Calculated properties

Calculations on Cu7TlSe4 in Cm, No. 8 with r2SCAN yield an atomic volume of 17.8 Å^3/atom.
Calculations on Sr2OTe in P4/nmm, No. 129 with r2SCAN+rVV10 yield an atomic volume of 26.8 Å^3/atom.
Calculations on YNaS2 in R-3m, No. 166 with r2SCAN+rVV10 yield an atomic volume of 22.3 Å^3/atom. In the lab, it shows a volume of 22.49 Å³/atom (302 K, diffraction).
With r2SCAN+U, we obtain for TiNiNa2O4 in Pmma, No. 51 an atomic volume of 10.5 Å^3/atom.
With r2SCAN, we obtain for LuKGeS4 in P21, No. 4 an atomic volume of 25.0 Å^3/atom.
Calculations on Cr2RbF7 in Pmc21, No. 26 with r2SCAN+U yield an atomic volume of 13.8 Å^3/atom.
Calculations on NiCeP2 in Pmm2, No. 25 with r2SCAN yield an atomic volume of 17.1 Å^3/atom.
With r2SCAN, we obtain for Nb2Ba3RaO9 in P321, No. 150 an atomic volume of 17.1 Å^3/atom.
Calculations on CrP in Pnma, No. 62 with r2SCAN yield an atomic volume of 13.9 Å^3/atom. In the lab, it shows a volume of 12.47 Å³/atom (diffraction).
With r2SCAN, we obtain for Ga2Lu4O in I4/mmm, No. 139 an atomic volume of 21.1 Å^3/atom.
Calculations on pyrochlore Mn2Tl2O7 with r2SCAN+U yield an atomic volume of 11.1 Å^3/atom.
Calculations on SnNi2Lu6 in Immm, No. 71 with r2SCAN yield an atomic volume of 23.3 Å^3/atom. Experimentally, it has a volume of 22.88 Å³/atom (diffraction).
Calculations on SnPbCs2 in C2/c, No. 15 with r2SCAN yield an atomic volume of 50.3 Å^3/atom.
Calculations on MnReSc in Imma, No. 74 with r2SCAN yield an atomic volume of 16.3 Å^3/atom.
With PBE, we obtain for Pb3IrLa5 in P63/mcm, No. 193 an atomic volume of 33.0 Å^3/atom.
Calculations on Mo2FeO7 in P-1, No. 2 with r2SCAN+U yield an atomic volume of 19.2 Å^3/atom.
With r2SCAN, we obtain for AlBe3LiO5 in P63mc, No. 186 an atomic volume of 7.3 Å^3/atom.
With r2SCAN, we obtain for InAu2Ca3 in P4/mmm, No. 123 an atomic volume of 25.1 Å^3/atom.
Calculations on BaGdScO4 in Cmcm with r2SCAN yield an atomic volume of 14.8 Å^3/atom.
Calculations on TlCu3S2 in P-42m with HSE06 yield an atomic volume of 26.3 Å^3/atom.
Calculations on AlAuU in Pnma, No. 62 with r2SCAN yield an atomic volume of 21.3 Å^3/atom.
With r2SCAN, we obtain for RuSmAsO in P4/nmm, No. 129 an atomic volume of 17.0 Å^3/atom.
With r2SCAN, we obtain for siderite (FeCO3) in R-3c, No. 167 an atomic volume of 9.7 Å^3/atom. In experiments on it, the volume is 9.77 Å³/atom (diffraction).
Calculations on Sn4Rh in I41/amd, No. 141 with PBE yield an atomic volume of 25.3 Å^3/atom.